Crystal & Space group & System & Theory & Remark & Result & expt. \\
\hline
ordered Hg0.5Zn0.5S & P63mc, no. 186 & ε = +2.4% along [11-20], all other strain components zero & PBEsol+D3(BJ)+U & - & calculated E_g (direct) 0.322 eV & - \\
CdHgSe2 & R3m & - & r2SCAN meta-GGA & doubtful: the gap is so narrow that the bands may be crossed or inverted & calculated E_g (direct) 0.141 eV & - \\
Ba2LaTaO6 (barium lanthanum tantalum oxide) & C2/m, no. 12 & biaxially strained by +1% in the (001) plane & PBEsol0 & - & calculated E_g (direct) 5.875 eV & - \\
ordered Ga1.5In0.5O3 & Cm, no. 8 & - & DFT (PBE) & - & calculated E_g (direct) 1.666 eV & Ga1.5In0.5O3 (alloy, monoclinic beta-Ga2O3 type (dominant), C2/m): band gap = 4.55 eV (film) \\
Al4N3P & Pm, no. 6 & biaxially strained by +0.5% in the (001) plane & HSE06@PBE & - & calculated E_g (direct) 1.398 eV & - \\
ordered MnZr0.5Ti0.5O3 & R3, no. 146 & - & HSE06 hybrid DFT & - & calculated E_g (direct) 3.708 eV; largest on-site spin moment 4.569 Bohr magnetons & - \\
2H-aluminium nitride & - & - & HSE06 hybrid DFT & - & calculated E_g (direct) 5.704 eV & band gap = 6.2 eV (2H, 300 K) \\
valentinite (antimony sesquioxide) & - & +4.5% (001) biaxial strain, out-of-plane dimension fixed & HSE06@PBE & - & calculated E_g (direct) 3.233 eV & unstrained Sb2O3 (Pccn): band gap = 3.32 eV (powder, UV-Vis diffuse reflectance) \\
OsPAs & Pmn21 & at 6 GPa & HSEsol & - & calculated E_g (direct) 1.741 eV & - \\
ordered Mg0.5Zn0.5O & P3m1, no. 156 & biaxially strained by +0.5% in the (0001) plane & GW (G0W0@PBE) & - & calculated E_g (direct) 3.397 eV & Mg0.5Zn0.5O (alloy, P63mc): band gap = 4.5 eV (film) \\
ScAl3O6 (scandium aluminum oxide) & P-3m1, no. 164 & at 4 GPa & HSE06 hybrid DFT & - & calculated E_g (direct) 6.023 eV & - \\
ordered GaP0.5As0.5 & P3m1, no. 156 & - & DFT (PBE) & - & calculated E_g (direct) 0.713 eV & GaP0.5As0.5 (alloy, F-43m): smallest direct gap = 2.04 eV (polycrystal, 1e+17 carriers per cm³, 300 K, electroreflectance) \\
In2AlP3 (indium aluminum phosphide) & P3m1, no. 156 & - & HSE06 hybrid DFT & - & calculated E_g (direct) 1.823 eV & - \\
KBiO2 (potassium bismuth oxide) & R-3m, no. 166 & cell parameters taken from RbBiO2 & DFT (PBEsol) & - & calculated E_g (direct) 1.720 eV & - \\
RbScO2 (rubidium scandium oxide) & P63/mmc, no. 194 & - & HSEsol & - & calculated E_g (direct) 5.457 eV & - \\
AlBAs2 & R3m, no. 160 & ε_[1-100] = +2.4%, uniaxial & HSE06@PBE & - & calculated E_g (direct) 0.966 eV & - \\